Compound	Space group	System	measured	Functional	Remark	Result
VTiCN	#123	-2% uniaxial strain parallel to [001]	-	PW91	-	DOS within ~0.2 eV of EF 0.527 states/eV per atom; average band velocity magnitude at EF 4.947 10⁵ m/s
layered perovskite Sr₂MoO₄	-	-	-	rSCAN	-	DOS within ~0.2 eV of EF 0.332 states/eV per atom
Ti₃MoN₂	#44	+1.5% strain along [010], no Poisson relaxation	-	r²SCAN	-	DOS within ~0.2 eV of EF 0.701 states/eV per atom
EuSrVO₄	#107	+2% uniaxial strain parallel to [100]	-	GGA-PBEsol	doubtful	DOS within ~0.2 eV of EF 0.798 states/eV per atom; electron spin polarization in an energy window around EF 91.95 %
fluorite-type NiSi₂	-	+2.25% shear, axes [001] and [110]	-	revPBE	-	DOS within ~0.2 eV of EF 0.307 states/eV per atom; average band velocity magnitude at EF 6.746 10⁵ m/s
Co	#225	(001)-plane biaxial strain: -2.4%	Co (cubic close-packed (fcc), nanocrystalline, Fm-3m): ordered moment 1.8 μB (film, 21.6 nm, for Co, 300 K, SQUID magnetometry)	PW91	-	DOS within ~0.2 eV of EF 1.183 states/eV per atom; average band velocity magnitude at EF 3.665 10⁵ m/s; electron spin polarization in an energy window around EF -74.09 %; largest single-site spin moment (m_max) 1.716 μB
Fe₂CoPd	#65	(010)-plane biaxial strain: +1%	-	GGA-PBEsol	-	DOS within ~0.2 eV of EF 0.735 states/eV per atom; electron spin polarization in an energy window around EF -54.55 %; largest single-site spin moment (m_max) 2.800 μB; half-trace of the in-plane stress tensor (compression negative) 0.744 GPa
TiN	#225	in the unit cell of HfN	-	GGA-PBEsol	-	DOS within ~0.2 eV of EF 0.540 states/eV per atom; average band velocity magnitude at EF 5.838 10⁵ m/s
KSrNbTaO₆	#216	in the unit cell of KSrNbBiO₆	-	AM05	-	DOS within ~0.2 eV of EF 0.206 states/eV per atom
WTiO₄	#65	-	-	GGA-PBEsol	-	DOS within ~0.2 eV of EF 0.585 states/eV per atom
CaHfAg₂Sn₄	#123	-0.5% uniaxial strain parallel to [110]	-	GGA-PBEsol	-	DOS within ~0.2 eV of EF 0.418 states/eV per atom; strain energy Es 0.201 meV/atom; uniaxial normal stress (compression negative) -0.484 GPa
NbWTe₄	#187	+3% uniaxial strain parallel to [11̄00]	-	GGA-PBE	-	DOS within ~0.2 eV of EF 0.551 states/eV per atom
CsCl-type CoFe	-	-	ordered moment 2.8 μB (for Fe, ordered alloy, approximate, neutron diffraction and magnetization)	GGA-PBE	-	DOS within ~0.2 eV of EF 0.724 states/eV per atom; average band velocity magnitude at EF 3.818 10⁵ m/s; electron spin polarization in an energy window around EF -56.62 %; largest single-site spin moment (m_max) 2.780 μB
MnP-type NiGe	-	(001)-plane biaxial strain: -1%	-	GGA-PBEsol	-	DOS within ~0.2 eV of EF 0.319 states/eV per atom; strain energy Es 1.740 meV/atom; half-trace of the in-plane stress tensor (compression negative) -2.148 GPa
La₃Si₂	#127	(110)-plane biaxial strain: -1%	-	GGA-PBE	-	DOS within ~0.2 eV of EF 1.102 states/eV per atom; strain energy Es 1.200 meV/atom; half-trace of the in-plane stress tensor (compression negative) -0.772 GPa
Ag5CuSn2	Pmm2	-3% biaxial strain in the (100) plane, other dimensions held	-	GGA-PBE	-	DOS within ~0.2 eV of EF 0.274 states/eV per atom; half-trace of the in-plane stress tensor (compression negative) -6.538 GPa